- CuLa3 in P4/mmm, no. 123: r²SCAN volume per atom 30.5 Å3/atom
- Mg4La4Bi3SbO2 in Amm2: MACE-MPA-0 (machine-learned potential) volume per atom 24.6 Å3/atom
- BiSn2SbSe4S in Cm, no. 8: PBEsol volume per atom 27.5 Å3/atom
- Sn4RuP4 in P1: r²SCAN volume per atom 22.1 Å3/atom
- Pt2NiCoZr4 in Pm, no. 6: HSE03 volume per atom 17.7 Å3/atom
- NbTi4N5 in Fmmm, no. 69: GFN1-xTB (tight binding) volume per atom 8.5 Å3/atom
- NbTaRu2C3 in P-1, no. 2: PBEsol volume per atom 11.6 Å3/atom
- Ni2LaSbN in Cmcm, no. 63: MACE-MPA-0 (machine-learned potential) volume per atom 16.5 Å3/atom
- ZnSrO2 in P3_121, no. 152: PBEsol volume per atom 15.0 Å3/atom; vs measured: ZnSrO2 (Pnma): volume 13.90 Å³/atom (diffraction)
- Mg2Cu7Ca3 in R-3m, no. 166: MACE-MPA-0 (machine-learned potential) volume per atom 18.1 Å3/atom
- Zn8AuAg3Zr4 in Imm2, no. 44: HSE06 volume per atom 17.3 Å3/atom
- Pt2ZrS6 in C2/m, no. 12: rVV10 volume per atom 20.6 Å3/atom
- ScPt5As in P4/mmm: MACE-MPA-0 (machine-learned potential) volume per atom 16.5 Å3/atom
- In4IrCa in Pmma, no. 51: vdW-DF2 volume per atom 26.3 Å3/atom
- HfPt2Se3Te3 in Cm: rVV10 volume per atom 26.1 Å3/atom
- AlPtMo5Ti in Pmm2, no. 25: r²SCAN+SOC volume per atom 15.4 Å3/atom